DFT results

At the hybrid DFT (HSE06) level, Sr3GeO5 [I4/mcm] shows a calculated widest band gap in the vicinity of the Fermi level of 4.415 eV and a calculated highest occupied to lowest unoccupied eigenvalue gap of 4.415 eV.

According to DFT (PBEsol), an isolated sheet of CdI2 has a calculated widest band gap in the vicinity of the Fermi level of 2.448 eV and a calculated highest occupied to lowest unoccupied eigenvalue gap of 2.448 eV.

At the HISS level, a nitrogen atom occupying an oxygen lattice site (N_O) in NaBa3BiO6 [R-3c] (1 in 24) shows a calculated widest band gap in the vicinity of the Fermi level of 3.532 eV, a calculated highest occupied to lowest unoccupied eigenvalue gap of 3.532 eV, a net spin magnetic moment per cell of 1 μB and a largest local magnetic moment (spin contribution) of 0.789 μB.

According to MS-PBEl, a neutral hafnium antisite on the titanium site (Hf_Ti) in MgHfTi2O7 [C2] (33-atom cell) has a calculated widest band gap in the vicinity of the Fermi level of 4.176 eV and a calculated highest occupied to lowest unoccupied eigenvalue gap of 4.176 eV.

According to N12, an arsenic atom occupying an oxygen lattice site (As_O) (2-fold site) in MgV2O6 [C2/m] (1 in 36) (remark: doubtful: this method may have relaxed the cell to another structure than the given one) has a calculated widest band gap in the vicinity of the Fermi level of 0.897 eV and a calculated highest occupied to lowest unoccupied eigenvalue gap of 0.256 eV.

According to hybrid DFT (HSE06), K7TaAs4 [Pmn21] has a calculated widest band gap in the vicinity of the Fermi level of 1.706 eV and a calculated highest occupied to lowest unoccupied eigenvalue gap of 1.706 eV. Experiment gives it a band gap of 1.8 eV.

According to DD-r2SCANH, a gallium atom occupying an indium lattice site (Ga_In) (site 1 of 3) in ordered Sc0.5In0.5N [Pm] (1 in 6) has a calculated widest band gap in the vicinity of the Fermi level of 2.514 eV and a calculated highest occupied to lowest unoccupied eigenvalue gap of 2.514 eV.

According to DFT (PBEsol), a neutral missing nitrogen atom (V_N) (site 3 of 4) in ordered In0.5Al0.5N [Pmn21] (32-atom cell) has a calculated widest band gap in the vicinity of the Fermi level of 1.365 eV and a calculated highest occupied to lowest unoccupied eigenvalue gap of 0.000 eV. Experiment gives In0.5Al0.5N (alloy, wurtzite, P63mc) an optical gap of 2.56 eV (film, sputtered on sapphire, degenerate n-type 10^20-10^21 cm-3, Burstein-Moss shifted).

According to RS-DDH, Cu2InAlS2Se2 [C2] has a calculated widest band gap in the vicinity of the Fermi level of 1.667 eV and a calculated highest occupied to lowest unoccupied eigenvalue gap of 1.667 eV.

At the r2SCAN+D3(BJ) level, an iridium atom occupying a vanadium lattice site (Ir_V) in α-Zn3V2O8 (1 in 4) shows a calculated widest band gap in the vicinity of the Fermi level of 1.232 eV and a calculated highest occupied to lowest unoccupied eigenvalue gap of 1.232 eV. Measurements on undoped Zn3V2O8 (Cmce) find a band gap of 2.96 eV (powder, UV-vis absorption edge with integrating sphere).

At the r2SCAN+D3(BJ) level, C6NH6Br3 [P21/m] shows a calculated widest band gap in the vicinity of the Fermi level of 3.778 eV and a calculated highest occupied to lowest unoccupied eigenvalue gap of 3.778 eV.

According to MS-B86bl, BiS2 [C2/m] has a calculated widest band gap in the vicinity of the Fermi level of 1.277 eV and a calculated highest occupied to lowest unoccupied eigenvalue gap of 1.277 eV. Measurements on BiS2 (C2/m) find an optical gap of 1.1 eV (at an unstated temperature, by UV-Vis-NIR spectroscopy).

At the DFT (r2SCAN) level, Cd substituting for Ca in Ca3UO6 [R-3] (1 in 12) shows a calculated widest band gap in the vicinity of the Fermi level of 2.426 eV and a calculated highest occupied to lowest unoccupied eigenvalue gap of 2.426 eV.

According to hybrid DFT (HSE06), neutral xenon in an interstitial position (Xe_i) in LaHS2 [P21/m] (32-atom cell) has a calculated widest band gap in the vicinity of the Fermi level of 3.499 eV and a calculated highest occupied to lowest unoccupied eigenvalue gap of 3.499 eV.

According to B1WC, Cd3Zn2Se4Te [Cm] has a calculated widest band gap in the vicinity of the Fermi level of 0.714 eV and a calculated highest occupied to lowest unoccupied eigenvalue gap of 0.714 eV.

At the LAK level, a neutral missing zinc atom (V_Zn) (site 1 of 2) in Cd2HgZn2Te5 [Cm] (30-atom cell) shows a calculated widest band gap in the vicinity of the Fermi level of 0.886 eV and a calculated highest occupied to lowest unoccupied eigenvalue gap of 0.000 eV.